Computed values

SrAu₃Ag₂ intermetallic (No. 191) by GGA-PBEsol => mean atomic volume 21 Å³ per atom
K3RbF4 (Cmmm) by r²SCAN => mean atomic volume 20 Å³ per atom
manganese boride Mn₂B (No. 140), under 8 GPa by PET-OMat-S (machine-learned potential) => mean atomic volume 9 Å³ per atom; vs lab value: Mn2B (I4/mcm) at ambient pressure: volume = 9.29 Å³/atom (diffraction)
Mg₄YSc₃Ir₂ intermetallic (No. 38), -2.25% (010) biaxial strain by GGA-PBEsol => mean atomic volume 21 Å³ per atom
ZnAlBSe₄ (No. 82) by r²SCAN => mean atomic volume 22 Å³ per atom
In4NSbPAs (Cm), +0.75% uniaxial strain along [010] by r²SCAN => mean atomic volume 25 Å³ per atom
TlSbS3 (Cmc21) by optB86b-vdW => mean atomic volume 24 Å³ per atom
rhombohedral BaTiO₃ (No. 160), +2.4% (0001) biaxial strain by PBEsol+U => mean atomic volume 13 Å³ per atom; vs lab value: unstrained BaTiO3 (R3m): volume = 12.84 Å³/atom (diffraction)
calcium zirconium nitride CaZrN₂ (No. 166), under 4.5 GPa by r2SCAN+rVV10 => mean atomic volume 13 Å³ per atom
HfLiNi intermetallic (No. 107) by r2SCAN+rVV10 => mean atomic volume 15 Å³ per atom
ordered AlP₀.₈As₀.₂ (No. 44) by PET-OMAD-S (machine-learned potential) => mean atomic volume 21 Å³ per atom
Ga₂Al₃P₂As₃ (No. 160) by PET-MAD-S 1.6 (machine-learned potential) => mean atomic volume 22 Å³ per atom
TlGeGaF6 (P3) by r²SCAN => mean atomic volume 17 Å³ per atom
ordered MnAl₀.₅In₀.₅ (No. 123) by r2SCAN+rVV10 => mean atomic volume 16 Å³ per atom
calcium tin lead selenide Ca₃Sn₂PbSe₆ (No. 12) by HSE06 => mean atomic volume 27 Å³ per atom
Ti2Al3 (C2/m) by SevenNet-l3i5 (machine-learned potential) (remark: doubtful: it relaxed to a cell whose proportions differ from the given one's by over 8%) => mean atomic volume 16 Å³ per atom
BeAg2PbO4 (I-4) by MACE-MPA-0 (machine-learned potential) => mean atomic volume 14 Å³ per atom
scandium indium sulfide Sc₂InS (No. 160) by HSE06 => mean atomic volume 21 Å³ per atom
CuAg₃Zn₄ intermetallic (No. 123) by GGA-PBEsol => mean atomic volume 14 Å³ per atom
Pt₂CuGa intermetallic (No. 123) by GGA-PBEsol => mean atomic volume 14 Å³ per atom
sodium magnesium arsenide NaMgAs (No. 187) by PET-MAD-S 1.6 (machine-learned potential) => mean atomic volume 26 Å³ per atom; vs lab value: NaMgAs (P4/nmm): volume = 23.18 Å³/atom (diffraction)
cadmium mercury zinc selenide Cd₂Hg₃Zn₃Se₈ (No. 156) by PET-MAD-S 1.6 (machine-learned potential) => mean atomic volume 27 Å³ per atom
CuPt-ordered Ga₀.₅Al₀.₅As (No. 160), under 0.5 GPa by WC => mean atomic volume 23 Å³ per atom
Al₄C₂SSe (No. 82) by vdW-DF3-opt2 => mean atomic volume 16 Å³ per atom